At the GGA-PBEsol level, zinc-blende ZnSe (F-43m) shows a lattice constant a of 5.641 Å, a density of 5.342 g/cc and a mean NN distance of 2.443 Å. Experimentally, it has a = 5.668 Å (cubic, 300 K) and a density of 5.26 g/cm³ (cubic).

At the GGA-PBEsol level, LiBSiO4 (I-4) (at 5 GPa) shows a lattice constant a of 4.331 Å, a unit cell dimension c of 6.755 Å, a density of 2.878 g/cc, a mean NN distance of 1.560 Å, a minimum distance from B to its nearest neighbors of 1.466 Å and a largest B–ligand distance in the first coordination shell of 1.466 Å. As measured, LiBSiO4 (I-4) at ambient pressure has a = 4.379, c = 6.778 Å (diffraction).

At the r2SCAN meta-GGA level, LaAuGe (P63mc) (ε_biax = +1.5% in the (0001) plane) shows a lattice constant a of 4.558 Å, a unit cell dimension c of 8.072 Å, a density of 9.343 g/cc, a mean NN distance of 2.830 Å, a minimum distance from Au to its nearest neighbors of 2.649 Å and a largest Au–ligand distance in the first coordination shell of 2.649 Å. Measurements on unstrained LaAuGe (P63mc) find a = 4.462, c = 8.161 Å (diffraction).

According to GGA-PBEsol, HgZnTe2 (P3m1) has a lattice constant a of 4.435 Å, a unit cell dimension c of 7.326 Å, a density of 6.936 g/cc and a mean NN distance of 2.685 Å.

At the GGA-PBEsol level, L12 PdCu3 (Pm-3m) shows a lattice constant a of 3.654 Å, a density of 10.11 g/cc, a mean NN distance of 2.584 Å, a minimum distance from Cu to its nearest neighbors of 2.584 Å and a largest Cu–ligand distance in the first coordination shell of 2.584 Å. As measured, it has a = 3.7 Å (L1_2 (AuCu3 type), composition approximate).

At the r2SCAN meta-GGA level, delafossite LaCuO2 (R-3m) shows a lattice constant a of 3.845 Å, a unit cell dimension c of 16.95 Å, a density of 5.383 g/cc, a mean NN distance of 1.964 Å, a minimum distance from O to its nearest neighbors of 1.804 Å and a largest O–ligand distance in the first coordination shell of 1.804 Å. Experimentally, it has a = 3.83, c = 17.1 Å (diffraction).

According to GGA-PBEsol, NaInO2 (R-3m) (+1% uniaxial strain along [0001]) has a lattice constant a of 3.241 Å, a unit cell dimension c of 16.55 Å, a density of 5.620 g/cc, a mean NN distance of 2.271 Å, a minimum distance from In to its nearest neighbors of 2.211 Å and a largest In–ligand distance in the first coordination shell of 2.211 Å. As measured, unstrained NaInO2 (CsCl2I type, R-3m) has a = 3.235, c = 16.35 Å.

According to r2SCAN meta-GGA, rock salt LiCl (Fm-3m) has a lattice constant a of 5.091 Å, a density of 2.134 g/cc, a mean NN distance of 2.546 Å, a minimum distance from Cl to its nearest neighbors of 2.546 Å and a largest Cl–ligand distance in the first coordination shell of 2.546 Å. Experimentally, LiCl (Fm-3m) has a = 5.14 Å (298 K) and a density of 2.07 g/cm³ (theoretical density).

According to GGA-PBEsol, cubic CdF2 (at 5 GPa) has a lattice constant a of 5.322 Å, a density of 6.626 g/cc, a mean NN distance of 2.305 Å, a minimum distance from Cd to its nearest neighbors of 2.305 Å, a largest Cd–ligand distance in the first coordination shell of 2.305 Å and a relative volume change of -4.048 %. Experimentally, CdF2 (Fm-3m) at ambient pressure has a density of 6.33 g/cm³ (298 K). Experimentally, CdF2 (fluorite, Fm-3m) at ambient pressure has a = 5.4 Å (298 K).

According to PBE+D3(BJ), GaBNAs (P-6m2) (ε_biax = +1% in the (0001) plane) has a lattice constant a of 3.326 Å, a unit cell dimension c of 6.676 Å, a density of 4.399 g/cc, a mean NN distance of 1.921 Å, a minimum distance from N to its nearest neighbors of 1.921 Å and a largest N–ligand distance in the first coordination shell of 1.921 Å.

At the GGA-PBEsol level, ZrSiC2 (R3m) ([0001] axis strained uniaxially by +0.75%) shows a lattice constant a of 3.279 Å, a unit cell dimension c of 17.01 Å, a density of 4.508 g/cc, a mean NN distance of 1.975 Å, a minimum distance from C to its nearest neighbors of 1.905 Å and a largest C–ligand distance in the first coordination shell of 2.113 Å.

According to r2SCAN meta-GGA, fluorite CaF2 has a lattice constant a of 5.451 Å, a density of 3.201 g/cc and a mean NN distance of 2.360 Å. Experiment gives it a = 5.464 Å (298 K) and a density of 3.18 g/cm³ (natural).

At the r2SCAN meta-GGA level, perovskite Ti3AlC shows a lattice constant a of 4.167 Å, a density of 4.191 g/cc, a mean NN distance of 2.256 Å, a minimum distance from Ti to its nearest neighbors of 2.083 Å and a largest Ti–ligand distance in the first coordination shell of 2.083 Å. Experimentally, Ti3AlC (Pm-3m) has a = 4.156 Å (perovskite).

According to GGA-PBEsol, LaRu2Si2 (I4/mmm) has a lattice constant a of 4.197 Å, a unit cell dimension c of 9.856 Å, a density of 7.598 g/cc and a mean NN distance of 2.545 Å. Measurements on it find a = 4.22, c = 9.951 Å (diffraction).

At the GGA-PBEsol level, KTaO3 (Pm-3m) shows a lattice constant a of 3.990 Å, a density of 7.006 g/cc, a mean NN distance of 2.160 Å, a minimum distance from Ta to its nearest neighbors of 1.995 Å and a largest Ta–ligand distance in the first coordination shell of 1.995 Å. In the lab, it shows a = 3.989 Å (perovskite, cubic, 298 K) and a density of 7.022 g/cm³ (cubic perovskite, calculated from crystal structure).

According to r2SCAN meta-GGA, NbRuRhAl (P4mm) has a lattice constant a of 3.005 Å, a unit cell dimension c of 6.443 Å, a density of 9.245 g/cc and a mean NN distance of 2.615 Å.

According to r2SCAN meta-GGA, TiCrC2 (R-3m) has a lattice constant a of 2.954 Å, a unit cell dimension c of 14.55 Å, a density of 5.613 g/cc and a mean NN distance of 2.076 Å.

At the GGA-PBEsol level, CdZnS2 (P-4m2) (ε_biax = +2.4% in the (001) plane) shows a lattice constant a of 4.022 Å, a unit cell dimension c of 5.470 Å, a density of 4.540 g/cc, a mean NN distance of 2.394 Å, a minimum distance from Cd to its nearest neighbors of 2.516 Å and a largest Cd–ligand distance in the first coordination shell of 2.516 Å.

At the GGA-PBEsol level, MoAlB MAB phase (Cmcm) shows a lattice constant a of 3.189 Å, a lattice parameter b of 13.97 Å, a unit cell dimension c of 3.092 Å, a density of 6.447 g/cc and a mean NN distance of 2.150 Å. Experimentally, it has a = 3.21, b = 13.98, c = 3.1 Å (polycrystal, XRD, on the paper's own axes) and a density of 6.373 g/cm³.

According to GGA-PBEsol, AlSb (F-43m) has a lattice constant a of 6.168 Å, a density of 4.210 g/cc, a mean NN distance of 2.671 Å, a minimum distance from Sb to its nearest neighbors of 2.671 Å and a largest Sb–ligand distance in the first coordination shell of 2.671 Å. Experimentally, it has a = 6.134 Å (zincblende, 300 K) and a density of 4.26 g/cm³ (300 K).

At the GGA-PBEsol level, half-Heusler LiZnP ([111] axis strained uniaxially by -2.25%) shows a lattice constant a of 5.658 Å, a density of 3.790 g/cc, a mean NN distance of 2.420 Å, a minimum distance from Zn to its nearest neighbors of 2.415 Å, a largest Zn–ligand distance in the first coordination shell of 2.462 Å and a mean transverse strain ε_trans of 0.416 %. Experiment gives unstrained LiZnP (F-43m) a = 5.76 Å.

At the GGA-PBEsol level, ScAlN2 (R3m) ([1-100] axis strained uniaxially by +1%) shows a lattice constant a of 3.270 Å, a unit cell dimension c of 16.15 Å, a density of 3.352 g/cc, a mean NN distance of 1.949 Å, a minimum distance from Al to its nearest neighbors of 1.896 Å and a largest Al–ligand distance in the first coordination shell of 1.979 Å.

According to GGA-PBEsol, rock-salt ZrC (Fm-3m) has a lattice constant a of 4.672 Å, a density of 6.725 g/cc, a mean NN distance of 2.336 Å, a minimum distance from C to its nearest neighbors of 2.336 Å and a largest C–ligand distance in the first coordination shell of 2.336 Å. Experiment gives it a = 4.689 Å (NaCl type) and a density of 6.63 g/cm³ (NaCl type, theoretical density).

At the GGA-PBEsol level, RuIrAgCu (P3m1) shows a lattice constant a of 2.704 Å, a unit cell dimension c of 8.828 Å, a density of 13.80 g/cc and a mean NN distance of 2.627 Å.

At the GGA-PBEsol level, B2 RhAl (Pm-3m) shows a lattice constant a of 2.972 Å, a density of 8.215 g/cc, a mean NN distance of 2.574 Å and a mean bond length at the Rh site for 8-fold coordination of 2.574 Å. In experiments on it, a = 2.986 Å (CsCl type) and the density is 8.1 g/cm³ (X-ray).

At the GGA-PBEsol level, GaAlN2 (R3m) shows a lattice constant a of 3.140 Å, a unit cell dimension c of 15.38 Å, a density of 4.730 g/cc and a mean NN distance of 1.906 Å.

According to GGA-PBEsol, VFeSb (F-43m) has a lattice constant a of 5.722 Å, a density of 8.102 g/cc, a mean NN distance of 2.478 Å and a mean bond length at the V site for 4-fold coordination of 2.478 Å. Experimentally, VFeSb (F-43m) has a = 5.826 Å (polycrystal, 300 K, powder XRD).

According to r2SCAN meta-GGA, HfWRuC (P-6m2) has a lattice constant a of 3.053 Å, a unit cell dimension c of 13.65 Å, a density of 14.32 g/cc and a mean NN distance of 2.314 Å.

According to GGA-PBEsol, RuAgCu2 (P3m1) has a lattice constant a of 2.652 Å, a unit cell dimension c of 8.761 Å, a density of 10.45 g/cc and a mean NN distance of 2.569 Å.

According to GGA-PBEsol, BeZnS2 (P3m1) has a lattice constant a of 3.596 Å, a unit cell dimension c of 5.959 Å, a density of 3.446 g/cc, a mean NN distance of 2.156 Å, a minimum distance from Be to its nearest neighbors of 2.090 Å and a largest Be–ligand distance in the first coordination shell of 2.174 Å.

At the GGA-PBEsol level, zinc blende BeS (F-43m) (at 9 GPa) shows a lattice constant a of 4.724 Å, a density of 2.588 g/cc, a mean NN distance of 2.045 Å, a minimum distance from Be to its nearest neighbors of 2.045 Å, a largest Be–ligand distance in the first coordination shell of 2.045 Å and a relative volume change of -7.652 %. In experiments on BeS (cubic, F-43m) at ambient pressure, the density is 2.36 g/cm³ (298 K). In experiments on BeS (sphalerite, F-43m) at ambient pressure, a = 4.865 Å (298 K).

According to GGA-PBEsol, TiP-type ZrAs (ε_biax = +3.6% in the (0001) plane) has a lattice constant a of 3.917 Å, a unit cell dimension c of 12.42 Å, a density of 6.685 g/cc, a mean NN distance of 2.712 Å, a minimum distance from Zr to its nearest neighbors of 2.679 Å and a largest Zr–ligand distance in the first coordination shell of 2.811 Å. As measured, unstrained ZrAs (P63/mmc) has a = 3.804, c = 12.867 Å (diffraction).